## Al2CuPd2Y3Mg (Amm2), neutral Cu on the Pd site, pure-element reservoirs, 36-atom supercell
rMS-RPBEl results
remark: doubtful: it includes the strain energy of another functional's geometry
formation energy E_f: 1.35 eV

## GaAu4La2Ge3 (P-4m2), substitutional Cu impurity at the Ga site, 1-in-4 replacement
r²SCAN results
substitutional energy: 0.68 eV

## Ni2Pt3Ti5Ge5 (C2), neutral Ti monovacancy (site 3 of 3), pure-element reservoirs, 30-atom supercell
r²SCAN results
formation energy E_f: 4.35 eV

## Cu4Ag2Ni (R3m)
WC results
near-Fermi-level density of states (DOS, window half-width ≈ 0.2 eV): 0.463 states/eV per atom

## In2Ga2AsSb3 (P3m1), (11-20) surface, 6.6 Å film
HSE06 results
remark: doubtful: it includes the strain energy of another functional's geometry
surface energy γ: 0.37 J/m^2

## Ta3MoAs3P (Cm), (010) surface, 6.7 Å film
PBEsol results
surface energy γ: 2.51 J/m^2

## Zn2Hg2CdTe5(010) (R3m), 8.9 Å thick film
HSE06 results
theoretical minimum direct band gap: 1.860 eV

## Zn9Mg2Sr (C2/m), neutral Zn on the Mg site, pure-element reservoirs, 36-atom supercell
PBEsol results
formation energy E_f: 0.72 eV

## ZnSrBaP2(010) (Cmc21), 8.3 Å thick film
vdW-DF3-opt2 results
valence band maximum below the vacuum level: 2.61 eV

## η-Ni3Ti (P63/mmc)
PBEsol results
volume: 11.3 Å³/atom
measured: volume = 11.67 Å³/atom (diffraction)

## GaAl5N6 (Amm2), neutral Al vacancy (site 1 of 5), 48-atom cell
PBEsol results
mean outward NN displacement Δr around the defect: 0.101 angstrom
largest displacement magnitude among host-lattice atoms: 0.310 angstrom

## Al8PAs5Sb2 (Cm), neutral Sb vacancy (site 1 of 2), 48-atom cell, from the pure elements
r²SCAN results
formation energy E_f: 2.92 eV